Simulation summary

ordered In0.75Ga0.25P (No. 215) was studied in GW (G0W0@PBE), where its computed bandgap energy equals 1.38 eV. In experiments on In0.75Ga0.25P (P63mc), the band gap is 1.6 eV (nanostructure, 10 K, photoluminescence assigned to band-to-band emission).
Within PBE, C15 NbCo2 ((001) plane strained biaxially by +3%) is found to have a crystal density of 8.936 g/cm³, an avg. NN distance r_NN of 2.501 Å, a d_min(Nb–first shell) of 2.742 Å, a maximum first-shell Nb–neighbour separation r_max of 2.943 Å and a strain perpendicular to the (001) plane of -2.602 %.
Within PBE, wurtzite indium antimonide (ε_[1-100] = +0.8%, uniaxial) is found to have an E_strained − E_unstrained of 0.329 meV per atom and a σ (uniaxial, tension positive) of 0.393 GPa.
Within MACE-MPA-0 (machine-learned potential), MgCr4Te8 (No. 166) is found to have a bulk modulus K of 32 GPa.
Within MACE-MPA-0 (machine-learned potential), ferroelectric LiNbO3 (R3c) is found to have a formation energy of -2.64 eV atom⁻¹. Experiment gives it a formation enthalpy of -1365.2 kJ/mol (hexagonal, 298 K).
In5Bi (No. 166) was studied in PBE, where its DOS within ~0.2 eV of E_F equals 0.320 states/eV per atom.
Within HSE06@PBE, Mg2AsI (No. 160) ((0001)-plane biaxial strain: +3%, cell clamped out of plane) is found to have a computed smallest valence-to-conduction band gap at the same k-point of 1.400 eV.
Within GFN1-xTB (tight binding), BN (boron nitride) (No. 187) (ε_[11-20] = +1%, uniaxial) is found to have a lowest q = 0 optical phonon frequency ν_opt (minus sign if imaginary) of 11.39 1/cm.
Within PBE, Ni (nickel) is found to have a V/N of 10.9 A^3/atom. Measurements on it find a volume of 10.94 Å³/atom (diffraction).
Within PBE+D3, ordered Ge1.5Si1.5N4 (No. 44) ((001)-plane biaxial strain: +3%, cell clamped out of plane) is found to have a computed smallest valence-to-conduction band gap at the same k-point of 2.021 eV.
NiIrCu (I4mm) (at 3 GPa) was studied in r²SCAN, where its DOS within ~0.2 eV of E_F equals 1.225 states/eV per atom and its mean magnitude of the group velocity on the Fermi surface equals 2.758 10⁵ m/s.
Within PBE, an isolated sheet of HfS2 (hafnium disulfide) is found to have a CBM depth below vacuum of 5.11 eV.